Se (space group P3₁21) by r2SCAN (remark: doubtful: it relaxed to a cell whose proportions differ from the given one's by over 8%) → Debye temperature derived from elastic moduli 142.3 K; vs lab value: Debye temperature = 150 K (hexagonal, determined at low temperature)
BaSrTi₂O₆ (space group P4/mmm) by revPBE → computed energy gap 1.81 eV; vs lab value: Ba0.5Sr0.5TiO3 (alloy, Pm-3m): optical gap = 3.96 eV (film)
Ge3Si3N8 (space group Pm), +0.75% uniaxial strain along [100] by PET-OMAD-S+D3(BJ) (machine-learned potential) → elastic strain energy 0.465 meV atom⁻¹, tension-positive uniaxial stress 1.788 GPa
Pt₃Zn₃Ga₂ (space group Pmm2) by PBEsol → formation energy from the elements -0.38 eV/atom
SnGe₄Si (space group P3m1) by MACE-MPA-0 (machine-learned potential) → formation energy from the elements 0.06 eV/atom
ScLaBiFeO₆ (space group R3), ε = +1.5% along [0001], all other strain components zero by r2SCAN (remark: not the ground state) → net spin moment 0.50 μB per atom
In₄Ga₃BN₈ (space group Pm) by GFN1-xTB (tight binding) → volume 13.9 Å³/atom
CaZnO₂ (space group Cmmm) by MACE-MPA-0 (machine-learned potential) → formation energy from the elements -2.22 eV/atom
Zn2SiO4 (space group I-42d), +3.6% uniaxial strain along [001] by PBEsol (remark: doubtful) → reciprocal of the direction-averaged inverse hole effective mass 3.528 m0
HfRu2MoO8 (space group P2/m) by PBE → computed energy gap 0.00 eV
Cd₃TeO₆ (space group P2₁/c), biaxial ε_∥ = +1.5%, (010) plane by PBEsol → volume 12.8 Å³/atom
CuGaSe₂ (space group P4/mmm) by r2SCAN (remark: doubtful: it includes the strain energy of another functional's geometry) → formation energy from the elements -0.29 eV/atom; vs lab value: CuGaSe2 (I-42d): formation enthalpy = -316.6 kJ/mol
In4ScSbAs5N (space group P3m1) by AM05 → DOS within ~0.4 eV of E_F 0.174 states/eV per atom
Si₅NbC₃N₃ (space group P3m1) by PBE → DOS within ~0.4 eV of E_F 0.141 states/eV per atom
huntite-type GdAl₃B₄O₁₂ by PBE+U → lattice constant a 9.385 angstrom, cell parameter along the c axis 7.342 angstrom; vs lab value: a = 9.301, c = 7.257 Å (diffraction)
HfTiS₂Se₂ (space group C2), lattice parameters set to HfSnS₂Se₂ values by PBEsol → average nearest-neighbor distance 2.324 angstrom, mean Ti-site bond distance (CN = 4) 2.325 angstrom